{"formula": "Bi2SeS2", "sg": "R-3m", "xc": "HSE06+D3", "computed least direct gap [eV]": 1.61, "computed band gap with spin-orbit coupling [eV]": 0.76, "density [g/cm³]": 6.65, "energy above competing phases [meV/atom]": 88}
{"formula": "PbHfO3", "sg": "Pbam", "xc": "HSE06", "computed least direct gap [eV]": 3.75, "computed band gap with spin-orbit coupling [eV]": 3.45, "measured": "band gap 3.4 eV (perovskite, optical measurement)"}
{"formula": "palladium tetrafluoride", "sg": "Fdd2, No. 43", "xc": "HSE06", "computed least direct gap [eV]": 3.01}
{"formula": "Cd3TeS2", "sg": "P3m1", "xc": "HSE06", "computed least direct gap [eV]": 0.76, "computed band gap with spin-orbit coupling [eV]": 0.45}
{"formula": "ordered Mg₀.₂₅Zn₀.₇₅Se", "sg": "I4̄2m, No. 121", "xc": "HSE06", "computed least direct gap [eV]": 2.74}
{"formula": "Sr₂AgAlAs₂Se", "sg": "P2/m, No. 10", "xc": "HSE06", "computed least direct gap [eV]": 1.15, "density [g/cm³]": 5.02}
{"formula": "mullite-type Bi₂Al₄O₉", "xc": "PBEsol", "computed least direct gap [eV]": 2.71}
{"formula": "In2GaAs3", "sg": "Cmc21", "xc": "HSE06", "computed least direct gap [eV]": 0.74, "computed band gap with spin-orbit coupling [eV]": 0.62}
{"formula": "Cs4PtSn9", "sg": "P4/nmm", "xc": "r2SCAN+rVV10", "computed least direct gap [eV]": 1.23}
{"formula": "TlSbSi2S6", "sg": "C2/c", "xc": "HSE06", "computed least direct gap [eV]": 2.88, "computed band gap with spin-orbit coupling [eV]": 2.74}
{"formula": "HfTeS", "sg": "Pnma, No. 62", "xc": "HSE06", "computed least direct gap [eV]": 0.39, "computed band gap with spin-orbit coupling [eV]": 0.31}
{"formula": "K₂CuAs", "sg": "Cmcm, No. 63", "xc": "HSE06", "computed least direct gap [eV]": 1.92, "computed band gap with spin-orbit coupling [eV]": 1.76, "density [g/cm³]": 3.16, "energy above competing phases [meV/atom]": -25}
{"formula": "Ca₂PbSnSi₂O₁₀", "sg": "P1̄, No. 2", "xc": "HSE06", "computed least direct gap [eV]": 4.12}
{"formula": "Ca₂ZnMn₂(CN₂)₅", "sg": "C2/m, No. 12", "xc": "r2SCANh", "computed least direct gap [eV]": 3.72, "density [g/cm³]": 3.05, "energy above competing phases [meV/atom]": 29}
{"formula": "Cu₃AuS₂", "sg": "R3̄m, No. 166", "xc": "HSE06", "computed least direct gap [eV]": 2.79, "computed band gap with spin-orbit coupling [eV]": 2.58, "density [g/cm³]": 5.79, "energy above competing phases [meV/atom]": 12}
{"formula": "ordered Mg₀.₈Zn₀.₂S", "sg": "P2₁, No. 4", "xc": "r²SCAN", "computed least direct gap [eV]": 3.88}
{"formula": "TaNb₂O₆", "sg": "P2₁/c, No. 14", "xc": "r²SCAN", "computed least direct gap [eV]": 0.17}
{"formula": "K₂HgTe", "sg": "P4/mmm, No. 123", "xc": "r²SCAN", "computed least direct gap [eV]": 1.53}
{"formula": "Ruddlesden-Popper Sr2TiO4", "sg": "I4/mmm", "xc": "HSE06", "computed least direct gap [eV]": 3.76, "computed band gap with spin-orbit coupling [eV]": 3.57, "density [g/cm³]": 5.05, "energy above competing phases [meV/atom]": -11, "measured": "optical gap 3.46 eV (from a Tauc plot for an indirect gap, at an unstated temperature, by diffuse reflectance, on a powder), density 4.7 g/cm³"}
{"formula": "SrCa₃Cd₂O₆", "sg": "C2/m, No. 12", "xc": "HSE06", "computed least direct gap [eV]": 4.08, "computed band gap with spin-orbit coupling [eV]": 3.75}
{"formula": "scandium aluminate perovskite", "xc": "HSE06", "computed least direct gap [eV]": 6.77, "density [g/cm³]": 4.31, "energy above competing phases [meV/atom]": 26, "measured": "density 4.28 g/cm³ (perovskite)"}
{"formula": "Cd₄ZnTe₂Se₃", "sg": "R3m, No. 160", "xc": "HSE06", "computed least direct gap [eV]": 0.99, "computed band gap with spin-orbit coupling [eV]": 0.70}
{"formula": "TlBaBiTeO₆", "sg": "F4̄3m, No. 216", "xc": "HSE06", "computed least direct gap [eV]": 2.74, "computed band gap with spin-orbit coupling [eV]": 2.22}
{"formula": "Mg₂CdTe₃", "sg": "Cmc2₁, No. 36", "xc": "HSE06", "computed least direct gap [eV]": 2.64, "computed band gap with spin-orbit coupling [eV]": 2.37}